formula	symmetry	system	theory	result	experiment
MoWO<sub>6</sub>	P4mm	[110] axis strained uniaxially by -3.6%	GGA-PBE	lattice constant a 5.217 Å; density 5.395 g/cm³; shortest distance from O to its first shell of neighbours 1.703 Å	-
Bi<sub>6</sub>TeSe<sub>5</sub>	P3m1	-	PBE+D3(BJ)	lattice constant a 4.253 Å; lattice constant c 22.86 Å; density 8.237 g/cm³; mean distance to the nearest neighbour 2.966 Å	-
InB7N8	Amm2	at 1 GPa	rev-vdW-DF2	lattice constant a 2.592 Å; lattice constant b 12.83 Å; lattice constant c 9.358 Å; density 3.229 g/cm³; mean distance to the nearest neighbour 1.480 Å; shortest distance from N to its first shell of neighbours 1.348 Å	-
SrBiO2Br	Cmcm	-	GGA-PBEsol	lattice constant a 5.753 Å; lattice constant b 12.70 Å; lattice constant c 5.649 Å; density 6.574 g/cm³; mean distance to the nearest neighbour 2.484 Å	a = 5.768, b = 12.825, c = 5.646 Å (diffraction, on the paper's own axes)